DFT results

Cs3TaTe4 (P-421c) | DFT-r2SCAN | calculated electronic band gap: 1.91 eV
RbCr2F6 (Pnma) | r2SCAN+U | calculated electronic band gap: 0.69 eV
Rb4PdZnSb2 (C2/m) | DFT-r2SCAN | calculated electronic band gap: 1.26 eV
LuHfF7 (Imm2) | DFT-r2SCAN | calculated electronic band gap: 7.02 eV
cesium silicide CsSi (Cmcm, orthorhombic) | DFT-r2SCAN | calculated electronic band gap: 0.00 eV
CdSiAs2 (Pna21), start: HSE06 | GW (G0W0 from HSE06) | calculated electronic band gap: 1.88 eV; vs measured: CdSiAs2 (I-42d): band gap = 1.6 eV
CaH2O4Sn (P21/c, monoclinic) | r2SCAN+rVV10 | calculated electronic band gap: 3.10 eV
rubidium chromium fluoride RbCrF3 (P4/mbm, tetragonal) | r2SCAN+U | calculated electronic band gap: 2.10 eV
ScVFeSi2 (C2/m) | DFT-r2SCAN | calculated electronic band gap: 0.00 eV
calcium bismuth aluminum oxide CaBiAlO4 (I4mm, tetragonal) | DFT-r2SCAN | calculated electronic band gap: 2.85 eV
F4Mn3O2 (P42/mnm, tetragonal) | r2SCAN+U | calculated electronic band gap: 1.79 eV
HHoO (F-43m, cubic) | DFT-HSE06 (remark: 4f levels left out) | calculated electronic band gap: 5.08 eV
Rb2KMnO4 (Imm2) | r2SCAN+U | calculated electronic band gap: 2.22 eV
GeK2O6Te (P-31c, trigonal) | DFT-HSE06 | calculated electronic band gap: 4.86 eV
Mg2Hg2SF6 (Fd-3m) | DFT-HSE06 | calculated electronic band gap: 4.32 eV
NpGa6 intermetallic (P4bm, tetragonal) | DFT-r2SCAN | calculated electronic band gap: 0.00 eV
Nb2W2Co3 intermetallic (P6/mmm, hexagonal) | DFT-r2SCAN | calculated electronic band gap: 0.00 eV
LiCuS (Cmme) | r2SCAN+rVV10 | calculated electronic band gap: 1.34 eV; vs measured: LiCuS (phase not stated): optical gap = 2.5 eV (forbidden direct transition assumed, sputtered film, optical transmission and reflection)
lead palladium oxide PbPdO2 (Imma, orthorhombic) | HSE06+D3 | calculated electronic band gap: 0.85 eV
CsCl-type ZnZr | r2SCAN+rVV10 | calculated electronic band gap: 0.00 eV
Li4O3 (R-3m, rhombohedral) | GW (G0W0 from HSE06) | calculated electronic band gap: 7.68 eV
HgS2SeTl4 (Ibam, orthorhombic) | DFT-HSE06 | calculated electronic band gap: 0.49 eV
YFeNiGeSi (Imm2) | DFT-r2SCAN | calculated electronic band gap: 0.00 eV
BeFH (Cmc21, orthorhombic) | DFT-HSE06 | calculated electronic band gap: 6.80 eV
potassium palladium bromide K2PdBr4 (P4/mmm, tetragonal) | DFT-HSE06 | calculated electronic band gap: 2.49 eV; vs measured: optical gap = 1.82 eV (single crystal, 8 K, optical absorption)
tetragonal CsO4Re (I41/amd, tetragonal) | DFT-HSE06 | calculated electronic band gap: 5.89 eV
IrPSe (Pca21, orthorhombic) | DFT-HSE06 | calculated electronic band gap: 2.05 eV
TmCrO3 (Pnma) | DFT-r2SCAN (remark: 4f levels left out) | calculated electronic band gap: 2.57 eV; vs measured: optical gap = 3.29 eV (from a Tauc plot for a direct gap, at an unstated temperature, by diffuse reflectance, on a powder)
cubic K2LiAlF6 (Fm-3m) | DFT-HSE06 | calculated electronic band gap: 10.37 eV
cesium potassium platinum selenide CsKPt3Se4 (Fmm2, orthorhombic) | DD-r2SCANH with spin-orbit coupling | calculated electronic band gap: 2.12 eV
Rb5IO6 (C2/m) | DFT-r2SCAN | calculated electronic band gap: 2.16 eV
lithium niobite (LiNbO2) | DFT-HSE06 | calculated electronic band gap: 2.41 eV